DFT results

Compound; Symmetry; System; Theory; Remark; ΔH_f [eV atom⁻¹]; measured
Zr4Cr3C2N5; R3m; -; r2SCAN; -; -1.16; -
Sc₄WMn₅ intermetallic; P4/mmm, #123; spins ferromagnetic; HSE06; doubtful: it includes the strain energy of another functional's geometry; 0.51; -
copper zinc tin oxide (Cu₂ZnSnO₄); P-1, #2; P-1 order; HSE06; -; -1.22; -
TaRuP; Pnma; -; r2SCAN; -; -0.83; -
CrCdO₆I; P-31m, #162; -; PBEsol; -; -0.97; -
NbRh intermetallic; Cmmm, #65; -; PBEsol; -; -0.40; -
tantalum niobium vanadium oxide (TaNb₂VO₁₀); Cm, #8; -; PBEsol; -; -2.65; -
In₃PAs₂; Imm2, #44; -; r2SCAN; -; -0.38; -
manganese bismuth oxide (MnBiO); R-3m, #166; -; r2SCAN; -; -1.05; -
LaYGeN₂O₂; P3m1, #156; -; MS-B86bl; -; -1.68; -
Cs₃SO₄H; P-43m, #215; -; PBEsol; -; -1.56; -
PdAg₂Zn₂ intermetallic; R-3m, #166; -; HSE06; doubtful: it includes the strain energy of another functional's geometry; -0.28; -
indium titanium tin oxide (In₃TiSn₂O₆); C2/m, #12; -; MACE-MPA-0 (machine-learned potential); -; -1.45; -
ZrGe₂ (zirconium digermanide); P6₂22, #180; -; LDA; -; -0.64; -
ordered In₀.₄Al₀.₆P₀.₂As₀.₈; Imm2, #44; -; MACE-MPA-0+D3(BJ) (machine-learned potential); -; -0.33; -
ZnIn₂Se₄ (zinc indium selenide); P-42m, #111; -; HSE06; -; -0.73; -
rubidium gallium hafnium oxide (RbGaHf₂O₆); P4/mmm, #123; -; PBEsol; -; -2.73; -
copper aluminum selenide (CuAl₂Se₄); R-3m, #166; -; LDA; doubtful: it includes the strain energy of another functional's geometry; -0.57; -
MgNbNi₂ intermetallic; Fm-3m, #225; -; AM05; -; -0.11; -
Sr₃Sb₂P; P-62m, #189; -; MACE-MPA-0 (machine-learned potential); -; -0.99; -
Cu₃AsSe₄; P-43m, #215; -; r2SCAN; -; -0.19; Cu3AsSe4 (I-42m): formation enthalpy -150 kJ/mol, or -0.19 eV per atom (at 298 K, by electromotive force measurements)
Ni₂AuIn₂ intermetallic; P3m1, #156; -; PBEsol; -; -0.17; -
magnesium beryllium lead phosphide (MgBePb₂P₄); I-4, #82; -; MS0; -; -0.12; -
ordered Mo₀.₇₅W₀.₂₅Te₂; Imm2, #44; -; r2SCAN+rVV10; -; -0.25; -